Calculations on half-Heusler NbFeSb with PBE+D3 yield an incompressibility of 181 GPa.
With DD-RSH-CAM with spin-orbit coupling, we obtain for orthorhombic Cd₂SnO₄ (on the r2SCAN structure) a calculated smallest valence-to-conduction band separation at the same k-point of 3.02 eV.
With BLYP, we obtain for schreibersite (Fe₃P) a net magnetic moment μ of 1.48 Bohr magnetons per atom. When it is measured, the saturation moment per atom is 1.381 μB (magnetization extrapolated to infinite field and 0 K).
With r²SCANh, we obtain for CeIn₃ (Pm-3m, #221) a unit-cell parameter a of 4.716 Å. As measured, CeIn3 (Pm-3m) has a = 4.69 Å (single crystal, powder X-ray diffraction).
With hybrid DFT (HSE06), we obtain for LiAlO2 (P41212) a Debye temperature θ_D of 701 K. When LiAlO2 (phase not stated) is measured, the Debye temperature is 676 K (calorimetric, low-temperature heat capacity).
Calculations on Sr (Fm-3m) with BEEF-vdW yield an incompressibility of 10 GPa. Experiment gives it a bulk modulus of 11.61 GPa.
With revPBE, we obtain for CrCl2 (Pnnm) (remark: it relaxed far from the starting structure) a ΔH_f of -0.99 eV atom⁻¹. In experiments on it, the formation enthalpy is -395 kJ/mol (standard enthalpy).
Calculations on B2 ScAl with DFT (PBEsol) yield a V/N of 18.7 Å³ per atom.
Calculations on zinc-blende CdSe (F-43m) with BLYP yield an isotropic modulus of rigidity of 15.2 GPa, a Young's modulus (isotropic average) of 40.2 GPa, an isotropic Poisson ratio ν of 0.325, an elastic stiffness constant C11 of 50.5 GPa, an elastic stiffness constant C12 of 32.1 GPa and an elastic stiffness constant C13 of 32.1 GPa. Experiment gives CdSe (F-43m) a Young's modulus of 53 GPa (film, on GaSb (211)B substrate, nanoindentation). Experiment gives CdSe (P63mc) a shear modulus of 15.3 GPa and a Poisson's ratio of 0.38 (polycrystal, 295 K, from pulse-echo speeds of sound).
With r²SCAN0, we obtain for TlCuSe₂ (I-42d, #122) a ΔH_f of -0.40 eV atom⁻¹. Experimentally, it has a formation enthalpy of -98 kJ/mol (at 298 K, by electromotive force measurements).
Calculations on zinc blende InSb (F-43m, #216) with vdW-DF2 yield a ΔH_f of -0.14 eV atom⁻¹. Measurements on InSb (F-43m) find a formation enthalpy of -30.5 kJ/mol, or -0.158 eV/atom (zincblende, 300 K).
Calculations on C15 LuFe2 (Fd-3m) with RPBE yield a V/N of 15.8 Å³ per atom.